Simulation summary

SiC2N4 (Pn-3m) was studied in TPSSh, where its volume equals 21.0 Å^3/atom.

Within HSE06+BSE, MgMoO4 (C2/c) is found to have a binding energy Eb of the lowest-energy direct exciton of 1.280 eV, an optical gap (lowest bright exciton) of 3.354 eV and a refractive index at 589 nm including excitonic effects of 2.190. Experimentally, MgMoO4 (C2/m) has a refractive index of 1.82 (powder, at 589 nm, least principal value, grain immersion in white light).

TaIrSi (F-43m) ((001) biaxial strain, ε = -1.5%) was studied in WC, where its volume equals 17.0 Å^3/atom. As measured, unstrained TaIrSi (Pnma) has a volume of 14.64 Å³/atom (diffraction).

Within DFT-HSE06, MnNi2Al (Fm-3m) is found to have a total magnetic moment per atom of 1.48 μ_B/atom.

Within DFT-PBEsol, Nb3VFe4Sb4 (P-43m) is found to have a longitudinal wave velocity of the polycrystalline aggregate of 5.760 km/s, a vt (polycrystal) of 3.017 km/s and a θD from elastic constants of 393.0 K.

Within SevenNet-l3i5 (machine-learned potential), Cu2SiS3 (Cmc21) (+2% uniaxial deformation along [100]) is found to have a volume of 17.9 Å^3/atom.

powellite (CaMoO4) was studied in DFT-PBEsol, where its compression modulus equals 82 GPa. As measured, it has a bulk modulus of 80 GPa.

Pt3Se8 (R-3) was studied in vdW-DF2, where its electronic density of states near the Fermi level (within about 0.4 eV) equals 0.696 states/eV per atom.

Within DFT-HSE06, Ga2Al5P7 (Imm2) is found to have a volume of 20.5 Å^3/atom.

Ba2CuAl7 (P-4m2) was studied in revTPSS, where its ΔHf equals -0.18 eV per atom.

Within DFT-r2SCAN, HfAuCoZn (F-43m) (remark: not the ground state) is found to have a calculated electronic band gap of 0.00 eV.

SnZr3STe7 (P3m1) ((0001) biaxial strain, ε = -2.4%) was studied in DFT-HSE06, where its calculated electronic band gap equals 0.00 eV.

Na2ScInCl6 (R3) was studied in r²SCAN+SOC, where its reciprocal of the direction-averaged inverse hole effective mass equals 2.945 m0.

Within DFT-r2SCAN, MgCd4S2Se3 (R3m) is found to have a volume of 26.9 Å^3/atom.

HfTi2SiO8 (Imm2) (fixed HfTi2GeO8 cell) was studied in DFT-HSE06, where its calculated minimum vertical band gap equals 3.347 eV.

MgCdSSe (P63mc) was studied in DFT-r2SCAN, where its volume equals 25.7 Å^3/atom.

W4Si7Ge (Imm2) was studied in vdW-DF3-opt1, where its ΔHf equals -0.28 eV per atom.

Within DFT-HSE06, RbKTl2In4Te4 (C2/m) (fixed RbKTl2Au4Te4 cell) is found to have a calculated electronic band gap of 0.25 eV.

Within PET-OMat-S (machine-learned potential), Sn7Ge (Cm) (under an applied pressure of 4 GPa) is found to have a frequency of the lowest Γ-point optical mode (negative values denote imaginary frequencies) of 21.05 cm-1.

Within HISS, V5Ni (P2/m) is found to have a frequency of the lowest Γ-point optical mode (negative values denote imaginary frequencies) of 158.7 cm-1.

CaAuAs (P63mc) was studied in DFT-PBEsol, where its cell parameter a equals 4.386 angstrom, its c-axis length equals 7.815 angstrom, its ρ equals 7.958 g/cm^3 and its ⟨dNN⟩ equals 2.735 angstrom.

Within DFT-r2SCAN, CdNiC2O6 (R-3) (+2% biaxial (0001) strain at constant perpendicular cell length) is found to have a total magnetic moment per atom of 0.20 μ_B/atom.

Fe5Sn (P-3m1) was studied in r²SCAN+SOC, where its total magnetic moment per atom equals 2.19 μ_B/atom.

Within DFT-r2SCAN, Ti2V2C3 (I4/mmm) is found to have a volume of 10.7 Å^3/atom.